PBEsol predicts that Na2LiNi3O6 [P-1, no. 2] (under biaxial strain of -4.5% in the (010) plane) has an a-axis lattice constant of 2.850 Å, a lattice constant b of 6.247 Å, a cell parameter along the c axis of 6.316 Å, a ρ_calc of 5.077 g/cc, an average nearest-neighbor distance ⟨d_NN⟩ of 1.928 Å and a minimum distance from Na to its nearest neighbors of 2.122 Å. PET-OMat-S (machine-learned potential) predicts that pyrolusite (manganese dioxide) (under uniaxial strain of +0.75% in the [110] direction) has a mean atomic volume of 9.8 Å3/atom. As measured, unstrained MnO2 (P42/mnm) has a volume of 9.21 Å³/atom (diffraction). r2SCAN gives 10H-ZnS [P63mc] (+1.2% uniaxial strain along [0001]) a computed VBM–CBM gap of 2.52 eV. In experiments on unstrained ZnS (phase not stated), the band gap is 3.54 eV (bulk). GW (G0W0 from PBEsol) gives NaCuS [P4/nmm, no. 129] a computed VBM–CBM gap of 0.93 eV. r2SCAN predicts that β-Si3N4 [P63/m] (at 3 GPa) has a computed VBM–CBM gap of 5.04 eV. When Si3N4 (amorphous) at ambient pressure is measured, the band gap is 5.0 eV (298 K). PBE gives NiO [Fm-3m] (-1.2% biaxial strain in the (001) plane) (remark: not the ground state; doubtful) a DOS within ~0.2 eV of E_F of 0.703 states/eV per atom, an average band velocity magnitude at E_F of 3.133 10⁵ m/s, a maximum spin magnetic moment on a single atom of 1.305 μB and a strain energy E_s of 1.262 meV atom⁻¹. In the lab, unstrained NiO (Fm-3m) shows an ordered moment of 1.8 μB (for Ni, antiferromagnetic). WC gives InAuO [P4/mmm] a DOS within ~0.2 eV of E_F of 0.340 states/eV per atom and an average band velocity magnitude at E_F of 6.293 10⁵ m/s. PBE+D3 gives Zn3P2 (zinc phosphide) [Pn-3m, no. 224] a DOS within ~0.2 eV of E_F of 0.115 states/eV per atom. PET-OMat-S (machine-learned potential) predicts that Ni3Cu3Al2 [R-3m, no. 166] (remark: without LO-TO splitting) has a highest Γ-point phonon frequency of 314 cm^-1. PBE gives Ga6P5As [P3m1, no. 156] (+2% biaxial strain parallel to (0001), zero out-of-plane strain) a strain energy E_s of 9.494 meV atom⁻¹ and a mean in-plane stress σ_∥ (positive = tensile) of 3.421 GPa. SevenNet-0 (machine-learned potential) gives KRhIn [F-43m, no. 216] a ΔE_f of 0.25 eV/atom. PBEsol gives KBeN [Cmce, no. 64] a min. optical phonon freq. at Γ (imag. as negative) of 79.49 cm^-1.